First-principles data

Q: What does PBEsol give for Ca3 La1 Pd4 in P4/mmm, tetragonal?
A: The volume is 21.7 Å³/atom.

Q: What does PBEsol give for CsRb3P2Br10 in Pmm2 (remark: doubtful)?
A: The electron effective mass is 0.63 m_e.

Task: estimate the GW (G0W0@HSE06) result for Ag3 P1 S4 in I-42m, tetragonal (under biaxial strain of -3% in the (001) plane).
Answer: calculated smallest direct gap 2.759 eV
As measured, unstrained Ag3 P1 S4 (Pmn21) has a band gap of 2.43 eV (powder, diffuse reflectance).

Task: estimate the HSE06 result for Au1 Ca1 Ge1 Na1 S4 in C2, monoclinic (under biaxial strain of -1.5% in the (010) plane).
Answer: lattice constant a 9.230 Å, lattice constant b 7.155 Å, lattice constant c 6.874 Å, density 4.092 g/cm³, mean distance to the nearest neighbour 2.370 Å and shortest distance from Ca to its first shell of neighbours 2.863 Å

Q: What does LDA give for Co2 Pd1 Pt1 Sn2 in P3m1, trigonal (remark: doubtful)?
A: The volume is 14.8 Å³/atom.

Q: What does GAM give for C22H24S2 in P-1, triclinic (P = 0.5 GPa) (remark: doubtful)?
A: The electron effective mass is 4.35 m_e.

Task: estimate the LDA result for AgF2 in Cmce (+1.5% biaxial strain in the (010) plane, other dimensions held).
Answer: density of states within about 0.2 eV of the Fermi level 0.555 states/eV per atom, energy relative to the unstrained cell 3.911 meV/atom and mean in-plane stress, positive in tension 3.162 GPa

Task: estimate the PBEsol result for IrSn2 in Fm-3m (-1.5% biaxial strain in the (110) plane).
Answer: density of states within about 0.2 eV of the Fermi level 0.418 states/eV per atom, mean Fermi velocity 7.546 10⁵ m/s, energy relative to the unstrained cell 4.729 meV/atom and mean in-plane stress, positive in tension -2.496 GPa

Task: estimate the r2SCAN result for Fe1 Hf4 Ir3 in I4/mmm, tetragonal (remark: doubtful).
Answer: volume 17.1 Å³/atom

Q: What does PET-OMat-S (machine-learned potential) give for Ge1 Hf5 Ni4 in P4/mmm, tetragonal (remark: without LO-TO splitting)?
A: The highest zone-center phonon is 187 cm-1.

Q: What does SOGGA give for ordered Ta0.625Nb0.375 in P4/mmm, tetragonal (under biaxial strain of +1.5% in the (001) plane)?
A: The density of states within about 0.2 eV of the Fermi level is 1.442 states/eV per atom and the mean in-plane stress, positive in tension is 4.265 GPa.

Q: What does HSE06 give for C2 Ge1 N4 in Pn-3m, cubic?
A: The density is 1.582 g/cm³, the mean distance to the nearest neighbour is 1.280 Å and the lattice constant a is 6.844 Å.

Q: What does PBEsol give for Co2Ni9As in P4/mmm (-0.8% biaxial strain in the (001) plane)?
A: The lattice constant a is 3.459 Å, the lattice constant c is 10.59 Å, the density is 9.450 g/cm³, the mean distance to the nearest neighbour is 2.446 Å, the shortest distance from Co to its first shell of neighbours is 2.446 Å and the longest distance from Co to its first shell of neighbours is 2.452 Å.

Task: estimate the DD-PBE0 result for C1 Ca1 N2 in P63/mmc, hexagonal.
Answer: calculated band gap 5.87 eV

Task: estimate the HSE06 result for Ga1 O4 V1 in Cmcm, orthorhombic.
Answer: calculated smallest direct gap 4.952 eV

Task: estimate the DD-r2SCANH result for Ge1 Hf2 O8 Si1 in Pmma, orthorhombic.
Answer: calculated band gap 4.46 eV

Q: What does HSE06 give for CaSnO3 in R-3 (+2.25% shear strain between [1-100] and [11-20])?
A: The calculated band gap is 4.71 eV.
When unstrained CaSnO3 (R-3) is measured, the band gap is 4.4 eV (powder, optical absorption).

Task: estimate the MACE-MPA-0 (machine-learned potential) result for Ag1 In1 Te2 in P-4m2, tetragonal.
Answer: volume 35.1 Å³/atom
Experimentally, Ag1 In1 Te2 (I-42d) has a volume of 33.02 Å³/atom (diffraction).

Q: What does LDA give for C24H15F6O8PTe8 in P-1, triclinic?
A: The calculated band gap is 0.00 eV.

Task: estimate the PET-OMat-S (machine-learned potential) result for Co1 Fe3 Ni8 in Cmmm, orthorhombic (under biaxial strain of +0.5% in the (001) plane).
Answer: volume 11.1 Å³/atom

Task: estimate the HSE06 result for Bi1 K4 Na2 Sb1 in P-6m2, hexagonal (uniaxial [1-100] strain of -3.6%, laterally clamped).
Answer: mean distance to the nearest neighbour 3.394 Å, shortest distance from Na to its first shell of neighbours 3.153 Å and longest distance from Na to its first shell of neighbours 3.250 Å

Task: estimate the PBEsol result for Cl1 I1 P2 Zn4 in R-3m, rhombohedral.
Answer: formation energy -0.25 eV/atom

Q: What does r2SCAN give for Nb5 Te4 in I4/m, tetragonal (uniaxial [001] strain of +3%, laterally clamped)?
A: The mean distance to the nearest neighbour is 2.862 Å, the shortest distance from Nb to its first shell of neighbours is 2.858 Å and the longest distance from Nb to its first shell of neighbours is 3.018 Å.

Task: estimate the PET-MAD-S 1.6 (machine-learned potential) result for Ga4B3P7 in Imm2.
Answer: lowest optical phonon at the zone centre (negative if imaginary) 85.35 cm⁻¹

Task: estimate the MACE-MPA-0 (machine-learned potential) result for Fe7 In1 N2 in P4/mmm, tetragonal.
Answer: bulk modulus 168 GPa

Task: estimate the PBEsol+D3 result for CuAsN2 in I-42d.
Answer: bulk modulus 162 GPa

Q: What does r2SCAN give for As3 Ga4 In4 P5 in Pmm2, orthorhombic?
A: The electron effective mass is 0.07 m_e.

Q: What does PBEsol give for Mg3PdGa2Al3 in P-62m?
A: The lattice constant a is 6.858 Å, the lattice constant c is 3.901 Å, the density is 4.178 g/cm³ and the mean distance to the nearest neighbour is 2.646 Å.

Q: What does r2SCAN give for NiAg8 in I4/mmm (+6.75% shear strain between [001] and [100]) (remark: doubtful: two programs disagree under PBEsol)?
A: The refractive index at 193 nm is 0.980.

Task: estimate the r2SCAN result for Cs2 O7 U2 in C2/m, monoclinic (under biaxial strain of +2.25% in the (001) plane).
Answer: energy relative to the unstrained cell 11.10 meV/atom and mean in-plane stress, positive in tension 3.862 GPa

Task: estimate the r2SCAN+SOC result for Ag5 Mg1 Sr1 in I-4m2, tetragonal (under biaxial strain of -0.5% in the (001) plane).
Answer: density of states within about 0.2 eV of the Fermi level 0.372 states/eV per atom

Q: What does PBEsol give for Sc3Co2Zn in P4/mmm (no spin)?
A: The lattice constant a is 3.105 Å, the lattice constant c is 9.742 Å, the density is 5.624 g/cm³ and the mean distance to the nearest neighbour is 2.693 Å.